Simulation summary

reaction of H2O with SiHBr(SiH3)2 in water to give HBr and SiH(OH)(SiH3)2, undissociated species, c = 1 mol/L, pure H2O as implicit solvent only
functional: r2SCAN-D4/SMD//B3LYP-D4
remark: checked against only a few measurements
Gibbs energy of reaction at 25 °C: 17.7 kJ/mol

diamond cubic silicon (#227), substitutional magnesium atom, total spin moment of 2 μB in the 0 charge state and 1 μB in the -1 charge state
functional: hybrid DFT (HSE06)
remark: the spin is unsure
mass-weighted displacement ΔQ between the charge states (0/-1): 1.42 amu^½ Å
largest displacement of an atom between the charge states (0/-1): 0.10 Å

reaction of the SiO2 model cluster Si(OSiH3)F2-OSiH3 with two molecules of HF in water that breaks the Si–O bond, with 3 extra water molecules treated explicitly, 1 mol L⁻¹ preassembled etchant, via an associative pathway
functional: PBE0-D3(BJ)/SMD//B3LYP-D4
remark: this method missed its lab check; the change with temperature is unreliable
log10 of the Eyring rate per bond in s⁻¹ (80 °C, 1 mol/L of preassociated etchant): 2.9

amorphous multicomponent oxide with In, Ga and Zn cations in a mole ratio of 10:1:1, In atom (bonded to 7 O at 2.16 to 2.42 Å), no defects, quench #2
functional: DFT (r2SCAN)
remark: such values missed their lab check, which had only other elements; a learned potential made the glass
quadrupole coupling C_Q of ¹¹⁵In: -131 MHz
field-gradient asymmetry η: 0.80

ZB gallium arsenide, defect pair of the arsenic vacancy and substitutional nitrogen on the arsenic site, charge 0, spin 1/2, about C1 symmetry, nucleus: Ga with 3 As at 2.49 to 2.60 Å and 1 Ga at 2.90 Å, 4.12 Å from the atom with the most spin
functional: hybrid DFT (HSE06)
remark: this charge is never the stable one
net spin on the atom (in its Voronoi cell): 0.042 electrons
net s spin on the atom (in its PAW sphere): 0.019 electrons
net p spin on the atom (in its PAW sphere): 0.016 electrons
net d spin on the atom (in its PAW sphere): 0.001 electrons

otherwise hydrogen-terminated Si(110) surface, reaction GeH2(g) → GeH2* (addition to dangling bonds; the Ge atom bridges the two sites) at two bonded surface atoms (bare Ge and bare Ge), 1.25 nm² supercell
functional: HSE06-D3(BJ)//r2SCAN+rVV10 with a ωB97M-V cluster correction
remark: not checked against measurements
reaction energy (from the separated reactants to the product): -2.12 eV

hexagonal gallium nitride, gallium vacancy, total spin moment of 1 μB in the -2 charge state and 0 μB in the -3 charge state
functional: r2SCAN + one-dimensional multiphonon theory with HSE06 coupling
remark: such values missed their lab check badly, and real capture can be far faster
direct multiphonon capture cross-section at 300 K (electron capture at charge -2): 4.3e-20 cm²

C15 HfMo2, (111) single crystal, transport along [10-1], fully diffuse surface scattering (p = 0)
functional: r2SCAN + a Boltzmann size-effect model
remark: not checked against measurements; its bulk resistivity comes from a calculation that missed its lab check
thin-film resistivity at 295 K (5 nm thick): 21.6 μΩ cm
thin-film resistivity at 295 K (10 nm thick): 17.0 μΩ cm
thin-film resistivity at 295 K (20 nm thick): 14.5 μΩ cm

the gas-phase dissociative electron attachment e⁻ + Fe(iPr-amd) → Fe⁻ + iPr-amd, iPr-amd: N,N'-diisopropylacetamidinato
functional: PBE0-D3(BJ)//ωB97X-D3(BJ)
remark: not checked against measurements; a ground state's spin is unsure
thermochemical threshold energy at 0 K: 2.69 eV

interstitial F in the subsurface of Al-terminated θ-CuAl2(001), least strongly bound atom of the F adlayer (9.6 nm⁻², 7 per cell), lowest-energy site at a depth of 2.15 to 5 Å, other adatoms remaining on the surface
functional: BEEF-vdW on rescaled rev-vdW-DF2 geometries
remark: the same calculation in rev-vdW-DF2 missed its lab check on pure metals; the layer reconstructs the surface, and other reconstructions may be lower
energy relative to F on the surface: 1.23 eV

MoPt2 (#71), a is the shortest and c the longest lattice vector
functional: DFT (PBEsol)
remark: the lattice has imaginary phonons at 295 K in one or more functionals
lattice constant a: 2.746 Å
lattice constant b: 3.932 Å
lattice constant c: 8.263 Å
expt.: a = 2.765, b = 3.938, c = 8.296 Å (diffraction, on the paper's own axes)

amorphous multicomponent oxide with In, Ga and Zn cations in a mole ratio of 4:2:3, O atom (bonded to 2 In and 2 Zn at 2.01 to 2.17 Å), no defects, quench #5
functional: r2SCAN with semicore states
remark: such values missed their lab check; a learned potential made the glass
quadrupole coupling C_Q of ¹⁷O: 3.22 MHz

clean (110) facet of Mo, full inhibitor layer of HCOOH (bound by HCOOH → CHO2* + ½ H2), in-plane cell area 1.54 nm², areal density of 7.2 molecules/nm²
functional: r2SCAN+rVV10
remark: the full layer is bonded otherwise than a lone molecule
mean length of the O-Mo bonds to the surface: 2.10 Å
mean Bader charge of a molecule's largest adsorbed fragment: -0.69 e
change in the cell's dipole moment from the uninhibited surface (positive if its positive end points outward): 1.26 e Å

gaseous Ru(NH2)2, name: diamidoruthenium
functional: ωB97M-V//ωB97X-D3(BJ)
remark: not checked against measurements; a structure keeps a stray imaginary mode
anion vertical detachment energy: 1.21 eV

otherwise bare amorphous Al2O3 slab carrying 5.4 adsorbed HF per nm², removal of one surface atom as AlF3(g), 1.11 nm² supercell
functional: RPBE//r2SCAN+rVV10
remark: not checked against measurements; a rebuilt layer, which a real surface needn't reach; an upper bound; one patch of a glass that a learned potential made; the slab may be too thin
removal energy (at the easiest site found, with any ligands taken from the surface): 3.37 eV

gas-phase reaction SiCl3(CH2CH2CH3) + Si(OH)2(OSiH3)2 → Si(OH)(OSiH3)2(OSiCl2(CH2CH2CH3)) + HCl, second reactant: a molecular model of a geminal silanol; surface modeled: silica
functional: transition-state theory with Eckart tunneling on ωB97M-V//ωB97X-D3(BJ)
remark: not checked against measurements; part of the path wasn't followed, so the barrier may be higher
log10 of the rate constant in cm³ molecule⁻¹ s⁻¹ (100 °C, high-pressure limit): -25.1
log10 of the rate constant in cm³ molecule⁻¹ s⁻¹ (200 °C, high-pressure limit): -23.5
log10 of the rate constant in cm³ molecule⁻¹ s⁻¹ (300 °C, high-pressure limit): -22.5
log10 of the rate constant in cm³ molecule⁻¹ s⁻¹ (400 °C, high-pressure limit): -21.7